{"compound": "SbSe2", "space_group": "C2/m", "method": "r²SCAN+D3(BJ)", "V/N [Å³/atom]": 28.2}
{"compound": "Hg2Cd3Se4Te", "space_group": "Imm2", "method": "r²SCAN", "V/N [Å³/atom]": 30.4}
{"compound": "ReSeTe", "space_group": "P-1", "method": "rev-vdW-DF2", "formation enthalpy [eV/atom]": -0.22}
{"compound": "C14H4Se12", "space_group": "P21", "method": "HSE06+D3", "density [g/cm³]": 3.272, "mean nearest-neighbor separation [angstrom]": 1.490, "a-axis lattice constant [angstrom]": 6.709, "b-axis lattice constant [angstrom]": 18.54, "lattice parameter c [angstrom]": 9.667, "lattice parameter β (conventional cell) [deg]": 109.1}
{"compound": "intermetallic Zr2Ti2Zn", "space_group": "Cmmm", "system": "in the Zr2Ti2Ag lattice", "method": "SOGGA", "density of states within about 0.2 eV of the Fermi energy [states/eV per atom]": 1.190}
{"compound": "intermetallic Ta3Mn2Pd", "space_group": "P4/mmm", "method": "OFR2", "density of states within about 0.2 eV of the Fermi energy [states/eV per atom]": 0.476}
{"compound": "P", "space_group": "Pa-3", "system": "1.5 GPa", "method": "rev-vdW-DF2", "V/N [Å³/atom]": 14.4, "observed": "P (Cmce) at ambient pressure: volume = 19.03 Å³/atom (293 K, diffraction)"}
{"compound": "CaOF", "space_group": "C2/m", "system": "(001) plane strained biaxially by +3.6%", "method": "B3LYP", "calculated minimum direct energy gap [eV]": 6.442}
{"compound": "HgP2", "space_group": "P63/mmc", "system": "+1% biaxial strain in the (0001) plane", "method": "v2-sregTM", "calculated minimum direct energy gap [eV]": 0.407}
{"compound": "intermetallic Y3Pd2Al", "space_group": "P4/mmm", "method": "r²SCAN", "V/N [Å³/atom]": 22.2}
{"compound": "praseodymium titanium germanide (PrTiGe)", "space_group": "P4/nmm", "system": "(100) plane strained biaxially by +0.8%", "method": "r²SCAN", "calculated Eg [eV]": 0.00}
{"compound": "intermetallic Pt2Co3Ni2Al7", "space_group": "P2/m", "system": "+1.5% shear deformation between [010] and [100]", "method": "vdW-DF2", "remark": "doubtful", "E_strain [meV per atom]": 0.803, "shear stress [GPa]": 1.298}
{"compound": "KNiCl3", "space_group": "Pm-3m", "system": "on the lattice of KHgCl3", "method": "HSE03", "calculated Eg [eV]": 2.37}
{"compound": "cinnabar-type HgO", "system": "(10-10) plane strained biaxially by +0.75%", "method": "r²SCAN+D4", "CBM effective mass [m_0]": 1.65}
{"compound": "C22H14N2", "space_group": "P21/c", "system": "4.5 GPa", "method": "PET-MAD-S 1.6+D3(BJ) (machine-learned potential)", "V/N [Å³/atom]": 7.7, "observed": "C22H14N2 (P21/c) at ambient pressure: volume = 9.59 Å³/atom (293 K, diffraction)"}
{"compound": "intermetallic Fe2Pt", "space_group": "Fd-3m", "system": "ferromagnetic alignment", "method": "EV93", "magnetic moment [Bohr magnetons per atom]": 1.83}
{"compound": "intermetallic TaW4Ru4", "space_group": "I4/mmm", "method": "optB88-vdW", "remark": "doubtful: it includes the strain energy of another functional's geometry", "formation enthalpy [eV/atom]": 0.12}
{"compound": "CrRu2Rh6", "space_group": "C2/m", "method": "PBEsol", "softest optical mode frequency at q = 0 (negative if unstable) [cm-1]": 123.8}
{"compound": "CdSbSe2Cl", "space_group": "C2/m", "method": "r²SCAN", "formation enthalpy [eV/atom]": -0.69}
{"compound": "Ga5N2PSb2", "space_group": "R3m", "system": "5 GPa", "method": "r²SCAN", "volume strain εV [%]": -5.568}
{"compound": "intermetallic Ti2NbMo3", "space_group": "R-3m", "method": "HSE06", "density of states within about 0.2 eV of the Fermi energy [states/eV per atom]": 0.460, "GH [GPa]": 70.44, "modulus of elasticity (Hill average) [GPa]": 189.2, "elastic constant C11 [GPa]": 310.2, "elastic constant C12 [GPa]": 165.3, "elastic constant C13 [GPa]": 136.6}
{"compound": "cesium manganese bromide (CsMnBr3)", "space_group": "Pm-3m", "method": "r²SCAN", "calculated Eg [eV]": 3.32}
{"compound": "plutonium silicide (Pu3Si2)", "space_group": "P4/mbm", "method": "N12", "formation enthalpy [eV/atom]": -0.69}
{"compound": "BaSrGa6AlIn", "space_group": "Imm2", "system": "(010) plane strained biaxially by +2%", "method": "r²SCAN", "a-axis lattice constant [angstrom]": 6.588, "b-axis lattice constant [angstrom]": 6.365, "lattice parameter c [angstrom]": 22.38, "density [g/cm³]": 5.556, "mean nearest-neighbor separation [angstrom]": 2.822, "shortest In–X distance (X in the first shell) [angstrom]": 2.720}
{"compound": "CuZnTe2", "space_group": "P3m1", "method": "SevenNet-l3i5 (machine-learned potential)", "elastic constant C44 [GPa]": 8.15, "νH": 0.404, "polycrystalline longitudinal sound velocity [km s⁻¹]": 3.147, "polycrystalline transverse sound velocity [km s⁻¹]": 1.264, "θD from the mean sound velocity [K]": 141.3}
{"compound": "aluminum gallium tin sulfide (AlGa3Sn4S4)", "space_group": "Pm", "system": "3 GPa", "method": "HSE06", "calculated Eg [eV]": 0.00}
{"compound": "magnesium zinc sulfide (MgZn3S4)", "space_group": "P-43m", "method": "PET-MAD-S 1.6+D3(BJ) (machine-learned potential)", "formation enthalpy [eV/atom]": -1.21}
{"compound": "NbSn2S2Se4", "space_group": "C2/m", "method": "rev-vdW-DF2", "V/N [Å³/atom]": 24.2}
{"compound": "intermetallic Hf11Mo", "space_group": "Immm", "method": "HSE06", "calculated Eg [eV]": 0.00}
{"compound": "lithium manganese chloride (Li2MnCl4)", "space_group": "I-42m", "method": "PBEsol+SOC", "magnetic moment [Bohr magnetons per atom]": 0.71}
{"compound": "chromium titanium tantalum carbide (CrTiTaC3)", "space_group": "Imm2", "method": "SevenNet-0 (machine-learned potential)", "bulk elastic modulus [GPa]": 269}
{"compound": "Sr2CoGe", "space_group": "R3m", "system": "on the lattice of Sr2IrGe", "method": "MACE-MPA-0 (machine-learned potential)", "bulk elastic modulus [GPa]": 17}